Simulation summary

With CHGNet 0.3.0 (machine-learned potential), we obtain for ordered Mg0.25Cd0.75S0.75Se0.25 (#156) (at 1 GPa) a volume of 25.9 Å^3/atom.

With vdW-DF3-opt2, we obtain for Ge2 Ta1 Ti3 (#107) a volume of 16.0 Å^3/atom.

With PET-OMat-S (machine-learned potential), we obtain for Ta2CrFe (Fm-3m) (+1% biaxial strain in the (001) plane) a volume of 14.7 Å^3/atom.

With r2SCAN, we obtain for Ga1 La1 Mn1 (#129) (remark: not the ground state; doubtful) a volume of 23.7 Å^3/atom.

Calculations on N1 Ni2 Si2 Sr1 (#139) with MACE-MPA-0 (machine-learned potential) yield a volume of 15.0 Å^3/atom.

With SevenNet-l3i5 (machine-learned potential), we obtain for F6 K1 Rh1 Sr1 (#149) (+1.5% biaxial strain in the (11-20) plane) a volume of 17.4 Å^3/atom.

With LAK, we obtain for C1 Sb1 Ti2 (#166) a volume of 15.6 Å^3/atom.

Calculations on ordered Ge0.5Si3.5C (#160) (-2% biaxial strain in the (0001) plane) with r2SCAN yield a volume of 15.9 Å^3/atom.

Experimentally, unstrained MgTe (P63mc) has a volume of 33.00 Å³/atom (diffraction). Calculations on zinc-blende MgTe (-1% biaxial strain in the (111) plane) with LDA yield a volume of 32.7 Å^3/atom.

Calculations on Ba2 Br2 Mg1 S2 (#139) (-1% biaxial strain in the (100) plane) with r2SCAN yield a volume of 29.0 Å^3/atom.

Calculations on VGaF6 (R-3) with PBEsol yield a volume of 12.2 Å^3/atom.

With HISS+SOC, we obtain for Al1 Cu1 In4 S8 (#111) a volume of 24.0 Å^3/atom.